Simulation summary

formula & space group & measured & theory & remark & result \\
\hline
TiMnSb$_{2}$ & P$\bar{3}$m1 & - & DFT (r2SCAN) & - & largest site-resolved magnetic moment 3.93 Bohr magnetons; saturation magnetic polarisation J$_{s}$ 0.60 T; unsigned degree of spin polarisation at E$_{F}$ 4 %; FM stabilisation energy against the most favourable competing order 31 meV per magnetic atom \\
LiVRe$_{2}$O$_{6}$ & R3 & - & r²SCAN+U & - & largest site-resolved magnetic moment 1.64 Bohr magnetons; saturation magnetic polarisation J$_{s}$ 0.23 T \\
TaNi & Pm-3m & - & DFT (r2SCAN) & - & largest site-resolved magnetic moment 0.42 Bohr magnetons; saturation magnetic polarisation J$_{s}$ 0.32 T; unsigned degree of spin polarisation at E$_{F}$ 26 %; FM stabilisation energy against the most favourable competing order 6.7 meV per magnetic atom \\
AgF$_{6}$Mn & P2/c, No. 13 & - & r²SCAN+U & the magnetic order is undecided & largest site-resolved magnetic moment 2.51 Bohr magnetons; saturation magnetic polarisation J$_{s}$ 0.33 T; FM stabilisation energy against the most favourable competing order 0.0 meV per magnetic atom \\
NaMnSe$_{2}$ & Pm & - & DFT (r2SCAN) & - & largest site-resolved magnetic moment 4.09 Bohr magnetons; saturation magnetic polarisation J$_{s}$ 0.00 T \\
TiVSb & P$\bar{3}$m1 & - & DFT-PBE & - & largest site-resolved magnetic moment 1.58 Bohr magnetons; saturation magnetic polarisation J$_{s}$ 0.00 T; unsigned degree of spin polarisation at E$_{F}$ 0.0 %; FM stabilisation energy against the most favourable competing order -36 meV per magnetic atom \\
NiNb$_{3}$S$_{6}$ & P6$_{3}$22 & - & DFT-PBE & - & largest site-resolved magnetic moment 0.88 Bohr magnetons; saturation magnetic polarisation J$_{s}$ 0.00 T; unsigned degree of spin polarisation at E$_{F}$ 0.0 %; FM stabilisation energy against the most favourable competing order -10 meV per magnetic atom \\
potassium monoferrite (KFeO$_{2}$) & Pna2$_{1}$ & KFeO2 (Pbca): ordered moment 3.91 μB (for Fe) & r²SCAN+U+rVV10 & - & largest site-resolved magnetic moment 3.67 Bohr magnetons; saturation magnetic polarisation J$_{s}$ 0.00 T; FM stabilisation energy against the most favourable competing order -315 meV per magnetic atom \\
KCo3CrO8 & Cm & - & DFT (r2SCAN) & - & largest site-resolved magnetic moment 1.71 Bohr magnetons; saturation magnetic polarisation J$_{s}$ 0.00 T; unsigned degree of spin polarisation at E$_{F}$ 100 %; FM stabilisation energy against the most favourable competing order -18 meV per magnetic atom \\
MnMo$_{2}$O$_{4}$ & I4$_{1}$/amd & - & r²SCAN+U & - & largest site-resolved magnetic moment 4.09 Bohr magnetons; saturation magnetic polarisation J$_{s}$ 0.00 T; FM stabilisation energy against the most favourable competing order -134.7 meV per magnetic atom \\
zinc-blende cobalt monoxide & - & CoO (NaCl type, Fm-3m): ordered moment 3.8 μB (for Co, extrapolated to 0 K) & DFT-PBE & - & largest site-resolved magnetic moment 2.00 Bohr magnetons; saturation magnetic polarisation J$_{s}$ 0.00 T; FM stabilisation energy against the most favourable competing order -130 meV per magnetic atom \\
Fe4V3O13 & R3m & - & r²SCAN+U & - & largest site-resolved magnetic moment 3.77 Bohr magnetons; saturation magnetic polarisation J$_{s}$ 0.04 T \\
CsRu(PO$_{4}$)$_{2}$ & P$\bar{3}$c1 & - & DFT (r2SCAN) & - & largest site-resolved magnetic moment 1.49 Bohr magnetons; saturation magnetic polarisation J$_{s}$ 0.00 T; FM stabilisation energy against the most favourable competing order -33 meV per magnetic atom \\
ThScAs & I4/mmm & - & DFT (r2SCAN) & - & largest site-resolved magnetic moment 0.41 Bohr magnetons; saturation magnetic polarisation J$_{s}$ 0.00 T; unsigned degree of spin polarisation at E$_{F}$ 0.0 %; FM stabilisation energy against the most favourable competing order -7 meV per magnetic atom \\
NbVCl$_{6}$ & R3 & - & r²SCAN+U+rVV10 & - & largest site-resolved magnetic moment 2.35 Bohr magnetons; saturation magnetic polarisation J$_{s}$ 0.00 T \\
LiFeCl$_{3}$ & Fddd & - & r²SCAN+rVV10 & - & largest site-resolved magnetic moment 3.54 Bohr magnetons; saturation magnetic polarisation J$_{s}$ 0.00 T; FM stabilisation energy against the most favourable competing order -134 meV per magnetic atom \\
LuFeNi$_{2}$B$_{2}$ & Cmmm & - & DFT (r2SCAN) & - & largest site-resolved magnetic moment 0.81 Bohr magnetons; saturation magnetic polarisation J$_{s}$ 0.00 T; unsigned degree of spin polarisation at E$_{F}$ 0.0 %; FM stabilisation energy against the most favourable competing order -16 meV per magnetic atom \\
LiMn$_{2}$Ge & Fm$\bar{3}$m & - & DFT (r2SCAN) & - & largest site-resolved magnetic moment 3.69 Bohr magnetons; saturation magnetic polarisation J$_{s}$ 0.00 T; unsigned degree of spin polarisation at E$_{F}$ 0.0 %; FM stabilisation energy against the most favourable competing order -113 meV per magnetic atom \\
LiMnVCl$_{6}$ & Pnn2 & - & r²SCAN+U & - & largest site-resolved magnetic moment 4.49 Bohr magnetons; saturation magnetic polarisation J$_{s}$ 0.00 T; FM stabilisation energy against the most favourable competing order -1 meV per magnetic atom \\
OsP & Pnma & - & r²SCAN+rVV10 & - & largest site-resolved magnetic moment 0.21 Bohr magnetons; saturation magnetic polarisation J$_{s}$ 0.00 T; unsigned degree of spin polarisation at E$_{F}$ 0.0 %; FM stabilisation energy against the most favourable competing order -10.4 meV per magnetic atom \\
HfVMoN & P4/nmm & - & DFT (r2SCAN) & - & largest site-resolved magnetic moment 1.03 Bohr magnetons; saturation magnetic polarisation J$_{s}$ 0.28 T; unsigned degree of spin polarisation at E$_{F}$ 17 %; FM stabilisation energy against the most favourable competing order 41.5 meV per magnetic atom \\
K$_{2}$MnO$_{2}$ & Ibam & - & DFT (r2SCAN) & - & largest site-resolved magnetic moment 3.79 Bohr magnetons; saturation magnetic polarisation J$_{s}$ 0.00 T; FM stabilisation energy against the most favourable competing order -217 meV per magnetic atom \\
MnTiI$_{2}$Cl$_{2}$ & P2/m & - & r²SCAN+U+rVV10 & - & largest site-resolved magnetic moment 4.46 Bohr magnetons; saturation magnetic polarisation J$_{s}$ 0.00 T; FM stabilisation energy against the most favourable competing order -11 meV per magnetic atom \\
Rb$_{2}$CoO$_{3}$ & Cmcm & - & r²SCAN+rVV10 & - & largest site-resolved magnetic moment 1.93 Bohr magnetons; saturation magnetic polarisation J$_{s}$ 0.00 T; FM stabilisation energy against the most favourable competing order -27 meV per magnetic atom \\
K$_{2}$GdF$_{5}$ & Cmcm & - & r²SCAN+rVV10 & - & largest site-resolved magnetic moment 6.83 Bohr magnetons; saturation magnetic polarisation J$_{s}$ 0.00 T; FM stabilisation energy against the most favourable competing order -1 meV per magnetic atom \\
Ce$_{2}$PdIn$_{8}$ & P4/mmm & - & DFT-PBE & - & largest site-resolved magnetic moment 0.76 Bohr magnetons; saturation magnetic polarisation J$_{s}$ 0.00 T; unsigned degree of spin polarisation at E$_{F}$ 0.0 %; FM stabilisation energy against the most favourable competing order -2 meV per magnetic atom \\
YMgFeCo & Pmma & - & DFT (r2SCAN) & - & largest site-resolved magnetic moment 2.75 Bohr magnetons; saturation magnetic polarisation J$_{s}$ 0.00 T; unsigned degree of spin polarisation at E$_{F}$ 0.0 %; FM stabilisation energy against the most favourable competing order -11 meV per magnetic atom \\
RbNiFeF$_{7}$ & Pc & - & r²SCAN+U & - & largest site-resolved magnetic moment 4.02 Bohr magnetons; saturation magnetic polarisation J$_{s}$ 0.00 T; FM stabilisation energy against the most favourable competing order -19 meV per magnetic atom \\
La2CoMnO6 & P21/c & saturation moment per atom 0.568 μB (powder, 5 K, vibrating-sample magnetometry at 5 T) & hybrid DFT (HSE06) & - & largest site-resolved magnetic moment 2.70 Bohr magnetons; saturation magnetic polarisation J$_{s}$ 0.60 T \\
MgVO3 & P-1 & - & r²SCAN+U & - & largest site-resolved magnetic moment 0.75 Bohr magnetons; saturation magnetic polarisation J$_{s}$ 0.00 T; FM stabilisation energy against the most favourable competing order -9 meV per magnetic atom \\
CmHBr2 & P63/mmc & - & r²SCAN+rVV10 & - & largest site-resolved magnetic moment 6.30 Bohr magnetons; saturation magnetic polarisation J$_{s}$ 0.00 T; FM stabilisation energy against the most favourable competing order -7 meV per magnetic atom \\
titanium monocarbide (TiC) & Pm$\bar{3}$m & - & DFT-PBE & - & largest site-resolved magnetic moment 0.27 Bohr magnetons; saturation magnetic polarisation J$_{s}$ 0.23 T; unsigned degree of spin polarisation at E$_{F}$ 1 %; FM stabilisation energy against the most favourable competing order 5 meV per magnetic atom \\